Computed values

| Crystal | Space group | Case | Method | Volume [Å³/atom] | experiment |
|---|---|---|---|---|---|
| K2CuSb | Cmcm | - | r2SCANh | 33 | - |
| HfTi3N | Pmn21 | - | r2SCAN+rVV10 | 15 | - |
| antiperovskite Lu3AlC | Pm-3m | - | DFT-r2SCAN | 21 | - |
| Sc3SbTe3 | I4132 | - | DFT-r2SCAN | 29 | - |
| Li2CdSn3S8 | R-3m | treated as non-magnetic | DFT-r2SCAN | 22 | - |
| TmZr2Sn | Cmcm | - | DFT-r2SCAN | 25 | - |
| Li2CdGeO4 | Pmn21 | - | r2SCANh | 12 | volume = 11.65 Å³/atom (diffraction) |
| Ce2ZnBi4 | P-4m2 | - | DFT-r2SCAN | 30 | - |
| O3-lithium chromium oxide | - | - | r2SCAN+U | 9 | volume = 8.76 Å³/atom (diffraction) |
| MnFe2Co4Ge | I4/mmm | - | DFT-r2SCAN | 12 | - |
| CaIn2Sb2 | P63/mmc | - | r2SCAN+rVV10 | 32 | - |
| NaCl-type scandium monocarbide | - | - | DFT-r2SCAN | 13 | - |